Computed values

Within PBEsol, Rh5PtNi4 [#156] (uniaxial strain ∥ [0001]: -2.4%) is found to have a mean atomic volume of 12.6 Å^3/atom.

RuPt [#51] was studied in PBEsol, where its mean density of states in a window of roughly ±0.4 eV centred on E_F equals 1.463 states/eV per atom.

Within HSE06, LiAlO2 [Cm] is found to have a formation energy of -2.75 eV/atom. Measurements on LiAlO2 (P41212) find a formation enthalpy of -1190 kJ/mol (298 K, Kubaschewski's thermochemical tables).

InB2Al2P5 [#20] was studied in PBEsol, where its mean atomic volume equals 17.4 Å^3/atom.

FeCo3Pt [#11] (under 4 GPa) was studied in PBEsol+DMFT, where its largest persistent d-electron local moment in the paramagnet equals 2.295 μB and its maximum short-time (τ = 0) d-shell moment equals 2.644 μB.

Within LAK, zinc aluminate spinel (uniaxial strain ∥ [110]: -1%) is found to have an average electron effective mass of 0.38 m_e.

Within PBEsol, BaMg2Ag3 [P4/mmm] is found to have a lowest zone-center optical phonon frequency (negative if imaginary) of 57.21 cm-1.

C12H14N4O2 [P21/c] (at 3 GPa) was studied in rVV10, where its average electron effective mass equals 2.03 m_e.

PbS3 [P21/m] (at 1.5 GPa) was studied in r²SCAN+rVV10, where its calculated minimum direct energy gap equals 0.283 eV.

Within r²SCAN+D3(BJ), C4H6I2N2Zn [#63] (under 4 GPa) (remark: doubtful) is found to have a reciprocal of the direction-averaged inverse hole effective mass of 0.745 m_e.

Within PBEsol, Ba2Rh2Zn [#71] is found to have a formation energy of -0.26 eV/atom.

Zr3PdNi3Bi4 [#6] was studied in HSE06 (remark: doubtful: it includes the strain energy of another functional's geometry), where its formation energy equals -0.45 eV/atom.

Within CHGNet 0.3.0 (machine-learned potential), Ag2GeTe3 [Cmc21] (-3% biaxial strain in the (100) plane) (remark: doubtful: it relaxed to a cell whose proportions differ from the given one's by over 8%) is found to have a mean atomic volume of 30.9 Å^3/atom.

Within PBEsol, ordered SrAgP0.5Sb0.5 [#187] (+4.5% equibiaxial strain in (10-10), other strain components zero) is found to have a mean nearest-neighbor separation of 2.875 Å, a shortest Sr–neighbor distance in the first coordination shell of 3.311 Å and a d_max from Sr to its first coordination shell of 3.577 Å.

LaPdInGa2 [#44] was studied in r2SCAN, where its d_max from In to its first coordination shell equals 2.762 Å.

Within DD-r²SCANH, SnCl3Br [#31] (under 2 GPa) is found to have a calculated bandgap of 5.56 eV.

Ca3STe2 [#164] was studied in r2SCAN, where its mean atomic volume equals 29.1 Å^3/atom.

Within r2SCAN, TiHf2VO8 [#21] ((100) biaxial strain, ε = -2%) is found to have a unit-cell parameter a of 5.594 Å, a unit-cell parameter b of 9.836 Å, a cell parameter along the c axis of 5.392 Å, a ρ of 6.535 g/cm3, a mean nearest-neighbor separation of 1.952 Å and a perpendicular strain ε_⊥ along the (100) normal of 2.537 %.

Within PET-MAD-S 1.6+D3(BJ) (machine-learned potential), ordered Hf0.8Ti0.2SSe [#156] ((0001) biaxial strain, ε = -1%) is found to have a strain energy E_s of 2.091 meV atom⁻¹ and a mean in-plane stress (negative in compression) of -1.504 GPa.

Within r2SCAN, YNi4Ga2Al [R-3m] is found to have a mean atomic volume of 14.2 Å^3/atom.

Within PBEsol, AuSn [#191] is found to have a formation energy of 0.00 eV/atom. In the lab, AuSn (NiAs type, P63/mmc) shows a formation enthalpy of -30.1 kJ/mol, or -0.156 eV/atom (298 K).

Within RS-DDH, YBrClI [#2] is found to have a calculated bandgap of 4.23 eV.

Within PET-OMAD-S (machine-learned potential), Hf6MoSi [#200] is found to have a polycrystalline longitudinal sound velocity of 3.542 km/s, a polycrystalline shear wave velocity of 1.597 km/s and a θ_D from elastic constants of 199.5 K.

Within PBEsol, ZrNbO4 [#166] is found to have a calculated bandgap of 0.00 eV.

EuCo4As3 [#123] (in the EuCo4P3 lattice) was studied in PBEsol, where its magnetic moment per atom equals 0.87 Bohr magnetons per atom.

Au4MnS4 [#121] was studied in PBEsol+SOC, where its mean density of states in a window of roughly ±0.2 eV centred on E_F equals 0.520 states/eV per atom, its largest local spin magnetic moment μ_spin equals 3.709 μB and its maximum absolute m_orb over all atomic sites equals 0.060 μB.

Within r2SCAN, MnCo2Al3 [#123] is found to have a mean density of states in a window of roughly ±0.2 eV centred on E_F of 0.351 states/eV per atom, a spin polarisation near the Fermi level of -16.11 % and a largest local spin magnetic moment μ_spin of 2.860 μB.

Within PBEsol, Fe3Pt2PdNi6 [Pmm2] (at 5 GPa) is found to have a mean density of states in a window of roughly ±0.4 eV centred on E_F of 0.937 states/eV per atom, a spin polarisation near the Fermi level of -56.55 % and a largest local spin magnetic moment μ_spin of 3.044 μB.

P [Im-3m] was studied in r²SCAN+D4, where its mean atomic volume equals 14.0 Å^3/atom. When P (Cmce) is measured, the volume is 19.03 Å³/atom (293 K, diffraction).

CsTlCu2Br4 [#23] was studied in PET-OMat-S (machine-learned potential), where its mean atomic volume equals 37.6 Å^3/atom.

In3Ga4N3As4 [#160] was studied in PBEsol, where its mean atomic volume equals 19.5 Å^3/atom.

Within PBEsol, La5Pb4 [C2/m] is found to have a formation energy of -0.60 eV/atom. Measurements on La5Pb4 (Pnma) find a formation enthalpy of -621.4 kJ/mol (direct isoperibol calorimetry).